Measurements on LuVO4 (I41/amd) find an optical gap of 3.76 eV (at an unstated temperature, by optical absorption, on a single crystal). With HISS, we obtain for Cu substituting for V in scheelite-type LuVO4 (space group I41/a) (1 in 4) (remark: doubtful) a calculated widest gap near the Fermi level of 1.102 eV.

With DFT (r2SCAN), we obtain for NiPd3Au3Al (space group C2/c, no. 15) a calculated band gap of 0.00 eV.

Calculations on ordered Hf0.5Ti0.5Se2 (space group P2/m, no. 10) with LAK (remark: doubtful: it includes the strain energy of another functional's geometry) yield an energy of mixing from HfSe2 and TiSe2 in the P-3m1 structure of 12.27 meV/atom.

Calculations on the Ru2RhCoAl4(11-20) surface (space group R3m, no. 160) (slab thickness = 4.2 Å) with DFT (LDA) yield a density of states within about 0.2 eV of the Fermi level of 1.015 states/eV per atom, a spin polarisation near the Fermi level of -34.05 % and a largest spin moment on one atom of 1.205 μB.

When MnSb2O6 (P321) is measured, the ordered moment is 4.6 μB (for Mn, at 2.6 K, by neutron diffraction, on a powder). With GAM, we obtain for rosiaite-type MnSb2O6 a largest spin moment on one atom of 4.625 μB.

Calculations on Cs2Ga2AsPO (space group Cm, no. 8) with DFT (r2SCAN) yield a shear modulus (Hill average) of 21.65 GPa, a Young's modulus (Hill average) of 53.06 GPa, an energy of mixing from Cs2Ga2As2O and Cs2Ga2P2O in the C2/m structure of 3.226 meV/atom, a Poisson's ratio (Hill average) of 0.225, a longitudinal speed of sound in a polycrystal of 3.562 km/s and a transverse speed of sound in a polycrystal of 2.121 km/s.

With DFT (r2SCAN), we obtain for the (10-10) surface of YCuZn (space group P-62m) (6.1 Å film) a surface energy of 1.53 J/m².

Calculations on an Ag substitutional on Al (Ag_Al) in A15 Nb3Al (space group Pm-3n, no. 223) (1 of 8 replaced) with r2SCAN+SOC yield a density of states within about 0.4 eV of the Fermi level of 1.150 states/eV per atom.